Mo4Ti5 (P-3m1), +1.2% biaxial strain parallel to (10-10)
functional: r2SCAN
V/N: 16.2 Å^3/atom

C7H10O5 (P21), at 1.5 GPa
functional: HSE06+D3(BJ)
V/N: 8.1 Å^3/atom
experiment: C7H10O5 (P21) at ambient pressure: volume = 8.64 Å³/atom (293 K, diffraction)

C12H12CrO6 (R3)
functional: r²SCAN+rVV10
V/N: 9.5 Å^3/atom
experiment: volume = 10.30 Å³/atom (293 K, diffraction)

B2S2O9 (C2), 1.5 GPa
functional: r²SCAN+D3(BJ)
V/N: 10.1 Å^3/atom

Ag3RhBa4 (R-3m)
functional: mBEEF
V/N: 32.6 Å^3/atom

C8H6O4 (P-1), 2 GPa
functional: HSE06+D3(BJ)
V/N: 8.5 Å^3/atom
experiment: C8H6O4 (P-1) at ambient pressure: volume = 9.85 Å³/atom (298 K, diffraction)

Ag4Cl2IBr (Fmm2)
functional: HSE06
V/N: 30.6 Å^3/atom

Ni9Co2Fe (P4/mmm), 2 GPa
functional: EAM (force field)
V/N: 10.9 Å^3/atom

CoMoTi2 (Fm-3m)
functional: PBEsol
V/N: 13.8 Å^3/atom

Ga4BP5 (R3m)
functional: GFN1-xTB (tight binding)
V/N: 20.5 Å^3/atom

Ga2Cu2SeTe3 (Cm)
functional: PBEsol
remark: doubtful: it relaxed to a cell whose proportions differ from the given one's by over 8%
V/N: 25.6 Å^3/atom

BiHfSc (P4/nmm)
functional: r2SCAN
V/N: 24.1 Å^3/atom

Fe2Pd2Ni5 (C2/m), +3% biaxial strain in the (010) plane
functional: SevenNet-l3i5 (machine-learned potential)
V/N: 12.4 Å^3/atom

HfCu2MgTe4 (I-42m)
functional: r2SCAN
V/N: 29.8 Å^3/atom

Bi2Sb2Se3Te3 (Imm2)
functional: PET-OMat-S (machine-learned potential)
V/N: 31.0 Å^3/atom

ZnO (I4/m)
functional: r2SCAN
V/N: 14.1 Å^3/atom
experiment: ZnO (P63mc): volume = 11.80 Å³/atom (diffraction)

Cr3MoNbC2 (Cm), uniaxial strain ε = -1% along [001]
functional: r2SCAN
V/N: 10.7 Å^3/atom

ZnAu3V2 (P4/mmm)
functional: PET-OMat-S (machine-learned potential)
V/N: 16.0 Å^3/atom

B8 MgTe, uniaxial strain ε = -0.5% along [1-100]
functional: HSE06
V/N: 26.0 Å^3/atom
experiment: unstrained MgTe (P63mc): volume = 32.42 Å³/atom (diffraction)

TaTe2 (P6_3/mmc)
functional: rev-vdW-DF2
V/N: 26.7 Å^3/atom
experiment: TaTe2 (C2/m): volume = 26.32 Å³/atom (diffraction)

PtLaGeSi (Cmcm)
functional: r2SCAN
V/N: 20.4 Å^3/atom

SrLa2Te2F4 (I4/mmm), -1% uniaxial strain along [001]
functional: PBEsol
V/N: 20.4 Å^3/atom

CuBa2O3 (Immm), uniaxial strain ε = +2.4% along [010]
functional: PBEsol
V/N: 16.7 Å^3/atom

Al6Ba4O12Se (I-43m)
functional: HSE06
V/N: 18.9 Å^3/atom